| formula | space group | system | functional | remark | volume [Å³/atom] | measured |
|---|---|---|---|---|---|---|
| Mg2SiGeP2As2 | C2 | C2 order with 67% unlike pairs | PET-OMat-S+D3(BJ) (machine-learned potential) | - | 22.4 | - |
| Ta3NbRu3Co | Amm2 | - | GGA-PBEsol | - | 15.1 | - |
| La3Ga5SnO14 | P321 | - | PET-OMAD-S (machine-learned potential) | - | 13.6 | volume 13.19 Å³/atom (diffraction) |
| Sn7Si2C3 | P3m1 | at 6 GPa | r²SCAN | - | 19.5 | - |
| CaK2Se2 | P-3m1 | - | MS0 | - | 32.0 | - |
| La10Ag8ZnPt | I4/mmm | - | GGA-PBEsol | - | 26.0 | - |
| CdNb2O6 | C2/m | - | GGA-PBEsol | - | 13.1 | - |
| NbTe4 | P4/mcc | +2.25% uniaxial strain along [001] | GGA-PBEsol | - | 28.7 | unstrained NbTe4 (P4/mcc): volume 28.88 Å³/atom (diffraction) |
| HgGa4As4Se | R3m | - | r²SCAN | - | 23.9 | - |
| Nb7Ni6 | R-3m | at 5 GPa | PET-OMat-S (machine-learned potential) | - | 14.3 | - |
| In4Cd3 | R-3m | - | PET-OMat-S (machine-learned potential) | doubtful: it relaxed to a cell whose proportions differ from the given one's by over 8% | 26.0 | - |
| Na2AgTlF6 | R3 | -3% biaxial strain in the (11-20) plane | r²SCAN | - | 14.4 | - |